{"formula": "Ba7Ga32O56Sn", "sg": "C2, No. 5", "xc": "DFT-r2SCAN", "volume [Å³ per atom]": 14.9}
{"formula": "La4P3Se", "sg": "Cmmm", "case": "(010) surface", "xc": "RPBE", "remark": "on the La2PSe side of (010), next to La and P", "RPBE energy barrier for dissociative chemisorption of N2(g) [eV]": 2.63, "RPBE dissociative adsorption energy of N2 (adjacent fragments) [eV]": 0.58}
{"formula": "Mn4Fe3Al", "sg": "Immm", "xc": "DFT-r2SCAN", "shear modulus μ [GPa]": 71, "modulus of elasticity [GPa]": 175}
{"formula": "PaRu3Sc3", "sg": "R3m, No. 160", "xc": "DFT-r2SCAN", "shear modulus μ [GPa]": 51, "modulus of elasticity [GPa]": 136}
{"formula": "CuRbTe2 (100)", "sg": "P2_1/c, No. 14", "xc": "r²SCAN+rVV10", "valence band maximum below the vacuum level [eV]": 2.84}
{"formula": "Br48GaSb15 (13-1)", "sg": "Cm, No. 8", "xc": "r²SCAN+rVV10", "E_surf [J m⁻²]": 0.16}
{"formula": "dibarium titanate (Ba2TiO4)", "sg": "P2_1/c, No. 14", "case": "(110) surface", "xc": "r²SCAN+rVV10", "E_surf [J m⁻²]": 0.85}
{"formula": "Ba9O24Si6Y2", "sg": "R-3, No. 148", "case": "neutral O vacancy", "xc": "DFT-r2SCAN", "vacancy-induced change in total magnetic moment [μ_B]": 0.00}
{"formula": "CuNaSe2 (100)", "sg": "Pnnm, No. 58", "xc": "DFT-r2SCAN", "E_surf [J m⁻²]": 0.31}
{"formula": "Al9BaFe2", "sg": "P6/mmm, No. 191", "xc": "DFT-r2SCAN", "total magnetic moment per atom [Bohr magnetons per atom]": 0.00}
{"formula": "Ru5Ir4", "sg": "I4/mmm", "xc": "DFT-r2SCAN", "shear modulus μ [GPa]": 239, "modulus of elasticity [GPa]": 586}
{"formula": "orthorhombic lithium gallium disulfide", "xc": "r²SCAN+rVV10", "CB to CB+1 separation ΔE at the CBM k-point [eV]": 0.48, "minimum energy spacing between the highest and second-highest valence bands near the band edge [eV]": 0.02, "minimum eigenvalue of the hole effective-mass tensor [m_e]": 0.60, "mh* along the heaviest direction [m_e]": 2.16, "splitting between the spin-up and spin-down valence band maxima [eV]": 0.00, "splitting between the top two valence bands at the VBM [eV]": 0.08}
{"formula": "AsInO3", "sg": "Pnma, No. 62", "case": "ion: Cu, by: interstitial, directions: 1", "xc": "HSE06 (on a learned potential's structures, which DFT didn't relax again where its forces were small, with any size correction from that potential's own relaxations, and in HSE06's lattice)", "Em (Cu_i, lowest-barrier path, HSE06) [eV]": 0.747}
{"formula": "FeS6Ta2", "sg": "P1, No. 1", "xc": "r²SCAN+U+rVV10", "density ρ [g/cm3]": 5.60}
{"formula": "Fe3Mg4O48P16Sn", "sg": "P-1, No. 2", "xc": "r²SCAN+U", "compression modulus [GPa]": 64}
{"formula": "GaGeO3", "sg": "P-31m, No. 162", "case": "neutral O vacancy", "xc": "DFT-HSE06", "vacancy-induced change in total magnetic moment [μ_B]": 0.00}
{"formula": "Tl2Cu2SnTe4", "sg": "Fmm2", "xc": "DFT-HSE06", "theoretical VBM–CBM gap [eV]": 0.83}
{"formula": "MnFeAl", "sg": "P63/mmc", "case": "elements: metals", "xc": "DFT-r2SCAN", "formation energy of the most stable exchange antisite pair [eV]": 0.20}
{"formula": "Al2Ca3P4", "sg": "C2/c, No. 15", "xc": "a search for surface states (r²SCAN)", "theoretical energy depth to which empty surface states extend into the bandgap [eV]": 0.00, "theoretical extension of filled surface states into the gap from the valence band edge [eV]": 0.00, "theoretical portion of the bandgap spanned by surface states [eV]": 0.00}
{"formula": "C15 Rh2Y", "xc": "DFT-r2SCAN", "remark": "+3.29 eV and +3.88 eV on other faces", "r2SCAN adsorption energy of C relative to that of O [eV]": 3.171}
{"formula": "BRh3Sn", "sg": "Pm-3m, No. 221", "xc": "DFT-r2SCAN", "density ρ [g/cm3]": 10.47, "energy above the lowest-energy combination of other phases [meV/atom]": 57, "E_coh per atom [eV per atom]": 5.55, "D(EF) [per eV per atom]": 0.30}
{"formula": "LaNi4Si", "sg": "Cmmm", "case": "(131) surface, no spin", "xc": "DFT-r2SCAN", "E_surf [J m⁻²]": 1.63}
{"formula": "BiLa3Se6", "sg": "Pnnm, No. 58", "xc": "r²SCAN+rVV10", "donor level depth EC − ED (hydrogenic model) [meV]": 21.4, "donor Bohr radius [Å]": 12.4, "effective static dielectric constant seen by a point charge": 27.1}
{"formula": "NbAu3", "sg": "Pmmn", "case": "(101) surface", "xc": "DFT-r2SCAN", "work function [eV]": 5.14}
{"formula": "La2O5Sr2", "sg": "Cmce, No. 64", "xc": "DFT-HSE06", "theoretical direct band gap [eV]": 4.95, "theoretical energy gap including spin-orbit interaction [eV]": 4.91}
{"formula": "Nb2Mo2AlC3", "sg": "P63mc", "xc": "DFT-r2SCAN", "density ρ [g/cm3]": 7.29, "E_coh per atom [eV per atom]": 6.72, "D(EF) [per eV per atom]": 0.294}
{"formula": "B2 TiZn (310)", "sg": "Pm-3m, No. 221", "xc": "DFT-r2SCAN", "E_surf [J m⁻²]": 2.20}
{"formula": "AlTi2 (112)", "sg": "I4/mcm, No. 140", "xc": "DFT-r2SCAN", "work function [eV]": 4.08}
{"formula": "Cu4Ti3 (110)", "sg": "I4/mmm, No. 139", "xc": "DFT-r2SCAN", "Ead of H using r²SCAN [eV]": -0.763}
{"formula": "rhombohedral neodymium oxide fluoride (0001)", "sg": "R-3m, No. 166", "xc": "r²SCAN+rVV10", "remark": "4f levels left out", "E_vac − E_CBM (semilocal DFT) [eV]": 1.59, "semilocal ionization energy [eV]": 6.49}
{"formula": "monobasic potassium phosphate (KH2PO4)", "sg": "P-1, No. 2", "observed": "KH2PO4 (Fdd2): volume = 11.85 Å³/atom (diffraction)", "xc": "r²SCAN+rVV10", "volume [Å³ per atom]": 11.8}
{"formula": "Zr5Ge2Sb2", "sg": "Cmce", "case": "(100) surface", "xc": "r²SCAN+rVV10", "work function [eV]": 4.59}